Computed values

kesterite-type CZTS, +3% uniaxial strain along [001], other dimensions held by HSE06 => calculated band gap 1.38 eV
Bi2Ag2Ba2Se5S (#6) by MS2 (remark: doubtful: it includes the strain energy of another functional's geometry) => energy of mixing from BaAgBiSe3 and BaAgBiS3 in the P21/m structure 2.050 meV/atom
PbK2F2Cl2 (#139) by r²SCAN => energy of formation -2.30 eV per atom
Hf2PdAg intermetallic (#123), on the lattice of Lu2PdAg by LDA+U => density of states within about 0.2 eV of the Fermi level 1.132 states/eV per atom
GeSi2 (#156), -1.2% uniaxial strain along [0001] by PBEsol on HSE06 bands + SOC => hole mobility at 300 K (along the stress) 5008 cm²/(V s)
sodium platinum sulfide (Na2PtS2) (#71) by OFR2 => hole mass (harmonic mean over directions) 1.154 m_e
CoAl3 intermetallic (#63) by r²SCAN => density 4.338 g/cm³, mean distance to the nearest neighbour 2.516 Å, lattice constant a 7.356 Å, lattice constant b 7.857 Å, lattice constant c 3.706 Å, mean distance from the Co site to its 12 nearest neighbours 2.648 Å
NbIr3 intermetallic (#221), at 2 GPa by HSE06 => volume 14.5 Å³ per atom [experiment: NbIr3 (Pm-3m) at ambient pressure: volume = 14.72 Å³/atom (diffraction)]
ScRhIr2 intermetallic (#123) by HSE06 => lowest optical phonon at the zone centre (negative if imaginary) 124.6 cm⁻¹
GaIn4P4Sb (#44), at 6 GPa by evGW0@r2SCAN => calculated smallest direct gap 1.251 eV
B2 NiMn (Pm-3m) by WC => net moment 2.19 μB per atom
Hf2RhPt3 intermetallic (#99) by PBEsol+DMFT => largest lasting moment of a d shell in the paramagnet 0.120 μB, largest instantaneous moment of a d shell 1.197 μB, mass enhancement of the quasiparticles 1.049
Ba3SiO (#74), at 1.5 GPa by r2SCANh => calculated smallest direct gap 0.502 eV
GaAlNP (#1), +2.25% uniaxial strain along [100], other dimensions held by HSE06 => energy relative to the unstrained cell 4.890 meV/atom, uniaxial stress, positive in tension 4.467 GPa
Ge4SnSe3Te2 (R3m) by PET-OMAD-S (machine-learned potential) => volume 24.4 Å³ per atom
RbYIn2Br6 (R3) by SevenNet-0 (machine-learned potential) => energy of formation -1.52 eV per atom
Ba2PdLi intermetallic (#160) by r²SCAN (remark: doubtful: differences from other cells or methods may come from unequal k-meshes, smearings or other settings) => lowest optical phonon at the zone centre (negative if imaginary) 43.56 cm⁻¹
cadmium tin selenide (Cd5Sn3Se8) (#166), +3% biaxial strain in the (0001) plane, other dimensions held by r²SCAN => density of states within about 0.4 eV of the Fermi level 0.145 states/eV per atom, energy relative to the unstrained cell 18.34 meV/atom, mean in-plane stress, positive in tension 3.736 GPa
AlGa2In3P2As4 (#1) by LDA => hole mass (harmonic mean over directions) 0.128 m_e, energy of mixing from Ga5AlP2As4 and In5AlP2As4 in the R3 structure 7.737 meV/atom
cadmium mercury zinc telluride (CdHgZn2Te4) (#160) by Stillinger-Weber (force field) => volume 31.0 Å³ per atom
WCuAl intermetallic (#69) by SevenNet-0 (machine-learned potential) (remark: doubtful: it relaxed to a cell whose proportions differ from the given one's by over 8%) => volume 14.7 Å³ per atom
ZrPd2 (Fddd) by HSE06 => calculated band gap 0.00 eV
Na3KSiCN4 (#8) by LDA (remark: doubtful: it includes the strain energy of another functional's geometry) => energy of mixing from K4SiCN4 and Na4SiCN4 in the C2/m structure 15.78 meV/atom
TiSi (titanium monosilicide) (#123) by r²SCAN => volume 14.3 Å³ per atom